C2HgN2S2 [P21/c], on the lattice of C2HgN2Se2
functional: GW (G₀W₀@HSE06)
theoretical bandgap: 5.38 eV

TaPd2Cu [I4/mmm]
functional: DFT-HSE06
theoretical bandgap: 0.00 eV

Ti2MoGeSi5 [C2]
functional: PBEsol+DMFT
theoretical bandgap: 0.00 eV

pseudocubic Si3P4 [P-43m], -1.5% biaxial strain in the (110) plane
functional: PBE0-1/3
theoretical bandgap: 1.94 eV

Pt2Cu3 [R-3m], +2.4% biaxial strain in the (0001) plane, other dimensions held
functional: DFT-HSE06
theoretical bandgap: 0.00 eV

Ca2Sb [P4/nmm]
functional: DFT-HSE06
theoretical bandgap: 0.00 eV

Ba6ZrSe8 [Fm-3m]
functional: DSH
theoretical bandgap: 3.55 eV

BiSbO3 [Pna2_1], ε_[100] = -3%, uniaxial
functional: PBE0-1/3
theoretical bandgap: 4.73 eV

RuNi2Al3 [P4/mmm]
functional: sX-LDA
theoretical bandgap: 0.00 eV

MoS2 [R-3m]
functional: HISS
theoretical bandgap: 0.00 eV

WRuNi2 [I-4m2]
functional: TASK
theoretical bandgap: 0.00 eV

CaZr2Ag2 [I4/mmm], on the lattice of CaZr2Pt2
functional: DFT-r2SCAN
theoretical bandgap: 0.00 eV

ordered Cs0.5Na0.5MgSb0.25As0.75 [I4mm], biaxially strained by -3.6% in the (001) plane
functional: rMGGAC
theoretical bandgap: 1.85 eV

BaZnCu2P2 [P-3m1]
functional: mTASK
theoretical bandgap: 0.21 eV

ZnCdSSe [Cm], -0.5% biaxial strain in the (001) plane
functional: DFT-HSE06
theoretical bandgap: 2.14 eV
measured: Cd0.5Zn0.5S0.5Se0.5 (wurtzite, P63mc): band gap 2.43 eV (film, 300 K, optical transmission)

ZrTiAu8 [P4/m]
functional: HISS+SOC
theoretical bandgap: 0.00 eV

CoB2 [P6_3/mmc]
functional: DFT-HSE06
theoretical bandgap: 0.00 eV

NaGaAs [C2/m], under 6 GPa pressure
functional: MN15-L
theoretical bandgap: 0.57 eV

Ba2ZrMnO6 [Fm-3m]
functional: HISS
remark: not the ground state
theoretical bandgap: 3.80 eV

Al5N2P3 [R3m], lattice parameters set to Ga5N2P3 values
functional: N12-SX
theoretical bandgap: 0.99 eV

AuPd2Zn [I4/mmm]
functional: HSEsol
theoretical bandgap: 0.00 eV

Ca2LaTaO6 [C2/m]
functional: AM05
theoretical bandgap: 3.42 eV

CaCu2As2 [P-3m1], lattice parameters set to CaMn2As2 values
functional: rev-vdW-DF2
theoretical bandgap: 0.00 eV

Sr2Ag2AsPO8 [Amm2], ε_[010] = -1%, uniaxial
functional: DFT-HSE06
theoretical bandgap: 3.36 eV